Calculated properties

InGaAsP (space group R3m) by DFT-LDA => volume 23.8 Å³/atom
BiNaTl2 (space group Fm-3m) by SevenNet-0 (machine-learned potential) => volume 31.6 Å³/atom
CuZr (space group Pm-3m) by MEAM (force field) => volume 17.3 Å³/atom
CuCoAl2 (space group Fm-3m) by PET-OMat-S (machine-learned potential) => volume 12.4 Å³/atom
HfN2Zr (space group P4/mmm) by MACE-MPA-0 (machine-learned potential) => volume 11.9 Å³/atom
BiI2S2Sb (space group Pmn21), ε_[100] = +0.5%, uniaxial by SevenNet-0+D3(BJ) (machine-learned potential) => volume 29.5 Å³/atom
copper indium oxide (space group P3m1) by DFT (PBE) => volume 14.4 Å³/atom; vs experimental value: CuInO2 (R-3m): volume 13.60 Å³/atom (diffraction)
cubic rubidium hexabromotellurate by DFT (PBE) => volume 38.0 Å³/atom
Al2TiO5 (space group Cmc21), +3% uniaxial strain along [010] by PET-MAD-S 1.6 (machine-learned potential) => volume 10.4 Å³/atom
rocksalt lanthanum phosphide by DFT (PBE) => volume 27.7 Å³/atom; vs experimental value: volume 27.18 Å³/atom (diffraction)
CN2TaV2 (space group Amm2) by r2SCAN meta-GGA => volume 9.6 Å³/atom
B2 CuZn by PET-OMAD-S (machine-learned potential) => volume 12.3 Å³/atom; vs experimental value: volume 12.77 Å³/atom (diffraction)
Sr2RuSnO6 (space group I4/m), +2.4% uniaxial strain along [100] by DFT (PBE) (remark: not the ground state) => volume 13.3 Å³/atom
SSeW (space group P-6m2), -2% biaxial strain parallel to (0001) by PBE+D3(BJ) => volume 18.0 Å³/atom
AsGa2N (space group P3m1), +2.4% biaxial strain parallel to (0001) by DFT (PBEsol) => volume 17.2 Å³/atom
Co3Ni3Pd4 (space group Cm) by DFT (PBEsol) => volume 12.3 Å³/atom
breithauptite (NiSb) (space group P63/mmc), +0.75% biaxial strain in the (0001) plane by PET-OMat-S (machine-learned potential) => volume 17.6 Å³/atom; vs experimental value: unstrained NiSb (P63/mmc): volume 17.28 Å³/atom (diffraction)
Br3K6N (space group Fm-3m) by PET-MAD-S 1.6 (machine-learned potential) => volume 38.4 Å³/atom
Hf3N6Ti2Zr (space group Pm), +0.75% biaxial strain parallel to (001) by DFT (PBE) => volume 11.2 Å³/atom
MgZnO2 (space group P-6m2), -0.5% biaxial strain in the (10-10) plane by DFT (PBEsol) => volume 11.1 Å³/atom
ZrN (space group P63/mmc) by RPBE => volume 12.3 Å³/atom; vs experimental value: ZrN (Fm-3m): volume 11.99 Å³/atom (diffraction)
h-scandium mononitride by optB88-vdW => volume 13.5 Å³/atom; vs experimental value: ScN (Fm-3m): volume 11.39 Å³/atom (diffraction)
AlGa3O6 (space group Cm), ε_[001] = +2%, uniaxial by DFT-LDA => volume 10.1 Å³/atom
GeBiSbSe4 (space group R3m) by r2SCAN+rVV10 => volume 26.6 Å³/atom
γ-titanium monohydride (space group P42/mmc) by DFT-LDA => volume 9.4 Å³/atom
Ge6Sn2Se7Te (space group Pm), +3% biaxial strain in the (001) plane by DFT (PBEsol) => volume 24.0 Å³/atom
Sr2PtTeO6 (space group I4/m) by DFT (PBEsol) => volume 13.4 Å³/atom
C5Ta4W (space group R-3m), -0.75% biaxial strain parallel to (0001) by r2SCAN meta-GGA => volume 10.9 Å³/atom
Mo2S3Se (space group P3m1), +1.5% uniaxial strain along [1-100] by GFN1-xTB (tight binding) (remark: doubtful: it relaxed to a cell whose proportions differ from the given one's by over 8%) => volume 18.6 Å³/atom
Br6HgTl2Zn (space group P4/mmm), 4.5 GPa by AM05 => volume 28.1 Å³/atom
layered perovskite Sr2MoO4 (space group I4/mmm) by SevenNet-l3i5 (machine-learned potential) => volume 15.0 Å³/atom
N5Ta3Zr2 (space group R-3m) by DFT (PBE) => volume 11.3 Å³/atom